Computed values

Task: estimate the PBE result for SnBi [R-3m].
Answer: D_calc 8.994 g/cm3, avg. NN distance rNN 3.476 angstrom, cell length a 3.519 angstrom, cell parameter along the c axis 16.93 angstrom and minimum Bi–neighbor distance d_min 3.476 angstrom

Q: What does PBE give for cubic SrTiO3 [Pm-3m] (-1% biaxial strain parallel to (111)) (remark: without LO-TO splitting)?
A: The highest optical phonon frequency at Γ is 531 cm⁻¹.
When unstrained SrTiO3 (cubic perovskite, Pm-3m) is measured, the highest zone-centre phonon is 546 cm⁻¹ (earlier experimental reports).

Task: estimate the PBEsol result for CoFe [Cmm2] (+4.5% biaxial strain in the (010) plane, other dimensions held).
Answer: avg. NN distance rNN 2.457 angstrom, minimum first-shell distance around Co 2.457 angstrom and maximum first-shell Co–neighbour separation r_max 2.522 angstrom

Q: What does TPSS give for AlPS4 [I-4] (remark: doubtful)?
A: The harmonic mean of the directional hole effective masses is 1.128 mₑ.

Task: estimate the PET-OMAD-S (machine-learned potential) result for Ti4W3IrSi8 [Pm] (12 GPa).
Answer: V/N 13 Å³/atom

Q: What does PBEsol give for Co3Ir [P-6m2]?
A: The net magnetic moment μ is 1.3 Bohr magnetons per atom.

Q: What does r²SCAN give for ScAlO3 [R3c] (-1% [1-100] uniaxial strain)?
A: The cell length a is 5.036 angstrom, the cell parameter along the c axis is 13.19 angstrom, the D_calc is 4.097 g/cm3, the avg. NN distance rNN is 1.905 angstrom, the minimum first-shell distance around Al is 1.864 angstrom and the maximum first-shell Al–neighbour separation r_max is 1.975 angstrom.
As measured, unstrained ScAlO3 (perovskite, Pnma) has a density of 4.28 g/cm³.

Q: What does PBE give for TaNbRu5Co [Immm] (+1.5% [100] uniaxial strain)?
A: The calculated VBM–CBM gap is 0.0 eV.

Task: estimate the LDA result for a sheet of SnS.
Answer: IP 4.8 eV

Task: estimate the optB86b-vdW result for hexagonal NbB2.
Answer: V/N 9 Å³/atom

Q: What does LDA give for ordered Ga0.5Al0.5N [P3m1]?
A: The total-energy difference E − E(ordered Pm) is 1.953 meV/atom.

Task: estimate the LDA result for Hf5NbN6 [C2/m] (+1.5% biaxial strain parallel to (001)).
Answer: calculated VBM–CBM gap 0.0 eV

Task: estimate the r²SCAN result for PbZrCl6 [Pmma] (remark: doubtful).
Answer: mean density of states in a window of roughly ±0.4 eV centred on EF 0.311 states/eV per atom

Q: What does MACE-MPA-0+D3(BJ) (machine-learned potential) give for ZrS3 [P21/m] (-1% biaxial strain parallel to (001))?
A: The E_strain is 1.756 meV/atom and the average in-plane stress (tensile positive) is -1.377 GPa.

Task: estimate the r²SCAN result for a two-dimensional (2D) nanosheet of CaI2.
Answer: IP 7.1 eV

Q: What does r²SCAN give for FeNiB2 [Amm2] ([010] axis strained by +2%, remaining dimensions unchanged)?
A: The mean density of states in a window of roughly ±0.2 eV centred on EF is 0.267 states/eV per atom, the average Fermi velocity is 4.514 10⁵ m/s, the near-EF spin polarization is 15.56 % and the largest single-site spin moment (m_max) is 1.526 Bohr magnetons.